Computed values

GGA-PBE gives HfZrO4 (I-4m2) a K_0 of 181 GPa. Experimentally, unstrained MnCuSb (F-43m) has a bulk modulus of 58.2 GPa (powder, synchrotron XRD in a diamond anvil cell). GGA-PBEsol predicts that MnCuSb (F-43m, no. 216) (constrained to the MnPtSb lattice) has a K_0 of 60 GPa. MACE-MPA-0 (machine-learned potential) gives LuInN2 (P4/mmm, no. 123) a K_0 of 179 GPa. GGA-PBEsol gives SrPbTi2O6 (Pmm2) a K_0 of 127 GPa. GGA-PBE gives LaSnPt2 (P4/mmm, no. 123) a K_0 of 102 GPa. MACE-MPA-0 (machine-learned potential) gives LiInTe2 (P3m1) a K_0 of 21 GPa. MACE-MPA-0+D3(BJ) (machine-learned potential) predicts that ordered Hf0.5Zr0.5GeO4 (I-4, no. 82) has a K_0 of 220 GPa. SevenNet-l3i5 (machine-learned potential) gives Cu3CSe (Pmmm) a K_0 of 91 GPa. r²SCAN gives BaLaZr2O6 (Fm-3m, no. 225) a K_0 of 169 GPa. SevenNet-l3i5 (machine-learned potential) gives Sr2PbTiO6 (P4mm, no. 99) a K_0 of 58 GPa. PET-OMAD-S (machine-learned potential) predicts that AlIn3N4 (Pm-3m) has a K_0 of 190 GPa. r²SCAN predicts that Al2AsSb (P4/mmm) has a K_0 of 76 GPa. SevenNet-l3i5 (machine-learned potential) gives Al2TaNbO8 (Cm) a K_0 of 176 GPa. PET-OMat-S (machine-learned potential) gives Co2Ni2Cu (R3m) a K_0 of 185 GPa. PET-OMAD-S (machine-learned potential) predicts that ordered Sc0.875Ga0.125N (P-6m2, no. 187) has a K_0 of 165 GPa. PET-OMat-S+D3(BJ) (machine-learned potential) gives ordered W0.25Mo0.75S2 (Imm2, no. 44) a K_0 of 59 GPa. MACE-MPA-0 (machine-learned potential) predicts that ordered NaTa0.5Nb0.5O3 (Fm-3m, no. 225) has a K_0 of 183 GPa. PET-OMat-S (machine-learned potential) predicts that FePtPdNi (P2/m, no. 10) has a K_0 of 235 GPa. PET-OMat-S (machine-learned potential) gives Zr4In2BO (P-3m1) a K_0 of 92 GPa. PET-OMat-S (machine-learned potential) gives Ni7Sn4 (P-6m2, no. 187) a K_0 of 137 GPa. PET-OMat-S (machine-learned potential) predicts that Ag5CuSn2 (Pm, no. 6) has a K_0 of 75 GPa. When WN (P-6m2) is measured, the bulk modulus is 342 GPa (powder, hydrostatic volume compression). GGA-PBE predicts that delta-WN (P-6m2) has a K_0 of 376 GPa. rVV10 gives WMoTe4 (Pmma) a K_0 of 40 GPa. GGA-PBEsol predicts that CdHgSSe (Pmm2) has a K_0 of 56 GPa.